Calculated properties

When PtS$_2$ (space group P$\bar{3}$m1) (-1% biaxial strain in the (0001) plane) is calculated with MACE-MPA-0+D3(BJ) (machine-learned potential) (remark: doubtful: it relaxed to a cell whose proportions differ from the given one's by over 8%; without LO-TO splitting), the ω$_{max}$(Γ) is 329 1/cm. Experiment gives PtS2 (P-3m1) a highest zone-centre phonon of 343 cm⁻¹ (film, Raman).

When TaNbAsP (space group Pc) (-0.8% biaxial strain in the (010) plane) is calculated with PBE, the longest Ta bond length in the first coordination shell is 2.614 angstrom and the perpendicular strain ε$_⊥$ along the (010) normal is 0.333 %.

We ran PBE+D4 on hexagonal Ag2O (space group P-3m1) (+1% uniaxial strain along [11-20]) and found that its volume per atom is 14 Å^3/atom. Experiment gives unstrained Ag2O (Pn-3m) a volume of 17.50 Å³/atom (diffraction).

We ran PBE on GeSn2N4 (space group Pm) and found that its computed min. direct gap is 0.524 eV.

We ran r2SCAN on ZrPdTe$_2$S$_2$ (space group P2/m) and found that its minimum first-shell coordination distance d$_{min}$ of S is 2.405 angstrom and its longest S bond length in the first coordination shell is 2.544 angstrom.

We ran GW (G₀W₀@PBE) on ordered Mg$_{0.75}$Cd$_{0.25}$O (space group Pm$\bar{3}$m) and found that its computed energy gap is 2.8 eV.

When Al4PAs3 (space group R3m) (+3% biaxial strain in the (0001) plane) is calculated with GFN1-xTB (tight binding), the strain-induced change in total energy is 15.49 meV per atom and the avg. in-plane stress (+ = tension) is 3.627 GPa.

We ran PBE on tetragonal LaOF and found that its computed min. direct gap is 4.778 eV.

We ran SevenNet-0+D3(BJ) (machine-learned potential) on Zr$_2$O$_3$Te (space group Pmm2) and found that its softest optical mode frequency at q = 0 (negative if unstable) is 19.31 1/cm.

We ran GW (G₀W₀@PBE) on cubic BaTiO$_3$ (+2% uniaxial strain along [001], other dimensions held) and found that its computed min. direct gap is 3.107 eV. In the lab, unstrained BaTiO3 (Pm-3m) shows a band gap of 3.41 eV (thermal gap from high-temperature equilibrium conductivity (above 600 C), conductivity minimum vs PO2).

We ran SevenNet-l3i5 (machine-learned potential) on BaSi (space group Cmcm) (at 1 GPa) and found that its softest optical mode frequency at q = 0 (negative if unstable) is 61.32 1/cm.

When wurtzite CdSe (+0.75% biaxial strain in the (0001) plane) is calculated with PBEsol, the a is 4.328 angstrom, the length of lattice vector c is 6.965 angstrom, the volumetric mass density is 5.626 g/cc, the mean distance to the closest neighbouring atom is 2.637 angstrom, the minimum first-shell coordination distance d$_{min}$ of Cd is 2.637 angstrom and the longest Cd bond length in the first coordination shell is 2.638 angstrom. When unstrained CdSe (hexagonal, P63mc) is measured, the density is 5684 kg/m³, or 5.684 g/cm³ (single crystal, 298 K). When unstrained CdSe (hexagonal, point group 6mm, P63mc) is measured, a = 4.3 Å (single crystal).